DFT results

We ran r²SCAN on Mg2Sc3TiC2Sn2 (Fmmm, #69) and found that its crystal density is 4.697 g/cm^3, its average nearest-neighbor distance is 2.376 Å, its cell parameter a is 8.740 Å, its lattice parameter b is 8.816 Å, its lattice parameter c is 9.045 Å and its average bond length from Sc to its 2 closest atoms is 2.270 Å.
When BaSrMo2O8 (Pm) (+1.6% biaxial strain in the (100) plane, other dimensions held) is calculated with PET-OMAD-S (machine-learned potential), the lowest optical phonon frequency at Γ (imaginary shown as negative) is 31.99 cm⁻¹.
We ran LDA on HgScAu2Si2 (P-6m2) (+4.5% biaxial strain in the (0001) plane) and found that its calculated band gap is 0.00 eV.
We ran AM05 on TiTaGe (I4/mmm, #139) and found that its ΔH_f is -0.51 eV atom⁻¹.
When K3La2YTe6 (C2/m) is calculated with GGA-PBEsol, the transverse wave speed c_T in a polycrystalline solid is 1.848 km s⁻¹, the Θ_D (elastic) is 184.2 K and the hole effective mass m_h* harmonically averaged over directions is 0.410 mₑ.
When Ta4W (R-3m, #166) (-3% uniaxial strain along [11-20]) is calculated with r²SCAN, the lowest optical phonon frequency at Γ (imaginary shown as negative) is 128.1 cm⁻¹.
We ran WC on MgLiCuZn (F-43m, #216) and found that its average volume per atom is 14.4 Å^3/atom.
When orthorhombic LaTaO4 (+1% uniaxial strain along [010]) is calculated with SevenNet-0 (machine-learned potential), the strain-induced change in total energy is 0.405 meV/atom and the uniaxial stress (tension positive) is 0.916 GPa.
We ran HSE06 on ZrTi2O6 (Cm, #8) (at 10 GPa) and found that its calculated direct band gap is 4.822 eV.
We ran r²SCAN on AuSn (Fm-3m, #225) and found that its calculated band gap is 0.00 eV. As measured, AuSn (B8_1, P63/mmc) has a band gap of 0 eV (a metal, no gap).
We ran HSE06 on γ-Si3N4 (Fd-3m) and found that its lowest optical phonon frequency at Γ (imaginary shown as negative) is 323.1 cm⁻¹.
We ran HSE06 on BaSrPCl (R3m, #160) and found that its average volume per atom is 32.9 Å^3/atom.
When TiNiSi (C2/m) is calculated with r²SCAN, the average volume per atom is 13.1 Å^3/atom. As measured, TiNiSi (Pnma) has a volume of 13.19 Å³/atom (diffraction).
We ran PET-OMat-S+D3(BJ) (machine-learned potential) on chalcostibite CuSbS2 (+2.4% biaxial strain in the (100) plane) and found that its κ_l,avg (300 K) is 2.508 W/mK and its mean κ_lat of the monoisotopic crystal at T = 300 K is 2.515 W/mK. When unstrained CuSbS2 (Pnma) is measured, the thermal conductivity is 1.5 W/(m K) (300 K).
We ran r²SCAN on Ba2In2O5 (P21/c, #14) (on the lattice of Ba2Bi2O5) and found that its lowest optical phonon frequency at Γ (imaginary shown as negative) is -108.6 cm⁻¹.
When Zr3TeSe5 (P31m) (on the lattice of Ti3TeSe5) is calculated with rVV10, the D(E) averaged from about 0.2 eV below to about 0.2 eV above E_F is 0.256 states/eV per atom.